First-principles data

r2SCAN gives MgCdZnSe3 (Imm2) an atomic volume of 25.8 Å³ per atom. PBEsol predicts that Ti2IrAl5 (C2/m) has an atomic volume of 15.2 Å³ per atom. r2SCAN gives V2C (P-3m1) an atomic volume of 10.8 Å³ per atom. Experimentally, V2C (Pbcn) has a volume of 10.99 Å³/atom (diffraction). HSE12 predicts that NbMn2Ga (Fm-3m) (treated as non-magnetic) has an atomic volume of 13.3 Å³ per atom. r2SCAN gives chalcopyrite ZnSiAs2 (uniaxial strain ε = +2.4% along [001]) an atomic volume of 21.7 Å³ per atom. PET-OMat-S (machine-learned potential) gives MgMnCu4Zn2 (P4/mmm) (under biaxial strain of +1.5% in the (100) plane) an atomic volume of 13.7 Å³ per atom. HSE06 predicts that HfAu4 (I4/mmm) has an atomic volume of 18.2 Å³ per atom. PBEsol gives scheelite-type YVO4 (I41/a) an atomic volume of 11.6 Å³ per atom. Measurements on YVO4 (I41/amd) find a volume of 13.28 Å³/atom (diffraction). PBEsol predicts that Sc6Co3AsP2 (C2) (at p = 5 GPa) has an atomic volume of 15.6 Å³ per atom. MACE-MPA-0 (machine-learned potential) predicts that Mg2SeTe (Pmn21) (Pm chemical order, 50% hetero-pairs) has an atomic volume of 30.5 Å³ per atom. PET-OMAD-S (machine-learned potential) gives In4BN2As3 (R3m) an atomic volume of 19.8 Å³ per atom. r2SCAN predicts that Zn2SeTe (Pmmn) has an atomic volume of 21.2 Å³ per atom. r2SCAN gives Sr3C (Cmme) (at 1 GPa) an atomic volume of 34.5 Å³ per atom. r2SCAN+rVV10 predicts that CdAl2O4 (Imma) has an atomic volume of 10.5 Å³ per atom. PBEsol predicts that Bi-I (uniaxial strain ε = +1.5% along [11-20]) has an atomic volume of 34.6 Å³ per atom. Experimentally, unstrained Bi (R-3m) has a volume of 34.99 Å³/atom (4 K, diffraction). PBEsol gives YMnPtP2 (I-4m2) an atomic volume of 14.9 Å³ per atom. r2SCAN predicts that W2Ru5Pt (Amm2) has an atomic volume of 14.2 Å³ per atom. PBEsol gives Li3MoO3H3 (R3) an atomic volume of 9.8 Å³ per atom. PBEsol gives Ni5GeSi (P4/mmm) an atomic volume of 11.4 Å³ per atom. r2SCAN predicts that CdO (Fm-3m) has an atomic volume of 13.2 Å³ per atom. In experiments on it, the volume is 12.94 Å³/atom (diffraction). r2SCAN gives MgCu2SiSSe3 (P1) (P1 chemical order, 50% hetero-pairs) an atomic volume of 21.1 Å³ per atom. LDA predicts that CTe2 (Cmce) (at 3 GPa) has an atomic volume of 22.5 Å³ per atom. SevenNet-0 (machine-learned potential) predicts that Sc3AsSeS (Imm2) (under biaxial strain of -0.5% in the (001) plane) has an atomic volume of 19.7 Å³ per atom. PET-OMat-S (machine-learned potential) gives HfTa2Ge2 (P4/mbm) (+2% uniaxial strain along [110]) an atomic volume of 17.5 Å³ per atom. SCAN+rVV10 predicts that CdIn8 (I4/mmm) (at p = 2 GPa) has an atomic volume of 24.1 Å³ per atom. HSE06+D3 predicts that SbAs3Se6 (P21/m) (uniaxial strain ε = +0.8% along [100]) has an atomic volume of 25.4 Å³ per atom. N12 gives open-framework Si (Si24) an atomic volume of 20.6 Å³ per atom. In experiments on Si (Fd-3m), the volume is 20.02 Å³/atom (diffraction). OFR2 predicts that Sc4CSb2 (I4/mmm) has an atomic volume of 20.5 Å³ per atom. PBEsol gives MgTaIr2 (P4/mmm) an atomic volume of 15.5 Å³ per atom. vdW-DF3-opt1 gives pyrite-type PbO2 (Pa-3) an atomic volume of 12.9 Å³ per atom. In experiments on PbO2 (P42/mnm), the volume is 13.87 Å³/atom (diffraction). MACE-MPA-0 (machine-learned potential) gives Sc4PtInAlGa (R3m) an atomic volume of 19.9 Å³ per atom. PBEsol predicts that HgZn4S3Se2 (Imm2) (under biaxial strain of +1.2% in the (100) plane) has an atomic volume of 22.0 Å³ per atom.